crystal	space group	measured	theory	computed band gap [eV]
ordered MgSnAs0.5P1.5	#5	-	r²SCAN	1.55
NaGaSi2O6 clinopyroxene	-	-	r²SCAN	5.32
Mg4 S6 Si1	#9	-	HSE	3.81
Ruddlesden-Popper Sr2TiO4	#139	band gap = 3.25 eV (powder, photoelectrochemical photocurrent spectrum)	an optimally tuned hybrid with spin-orbit coupling	4.04
Ca2CoGa4Ge2	I4/mmm	-	r²SCAN	0.00
Ba6N3Br2F	P-3m1	-	HSE	1.92
Hg8Se7S	F-43m	-	HSE	0.00
As4 Ge1 Te7	#164	-	r2SCAN+D4	0.35
As2 Ba2 O1 Sr2	#139	-	r²SCAN	0.94
chalcopyrite CdSiAs2	-	band gap = 1.55 eV (chalcopyrite, at Γ)	HSE	1.51
Ba3 Ga3 O14 Si2 Ta1	#150	-	HSE	5.63
P	C2/m	P (black phosphorus (orthorhombic), Cmce): band gap = 0.33 eV (4.4 K, scanning tunneling spectroscopy)	HSE	3.37
Lu1 O19 Ta7	#188	-	r²SCAN	3.81
Ag2 Ge1 S2 Te1	#9	-	r²SCAN	0.60
Sr-åkermanite (Sr2MgSi2O7)	-	optical gap = 7.29 eV (powder, 10 K, host exciton peak in synchrotron VUV excitation spectrum)	HSE	6.32
Ag2 O14 Sr9 Zn4	#12	-	HSE	3.52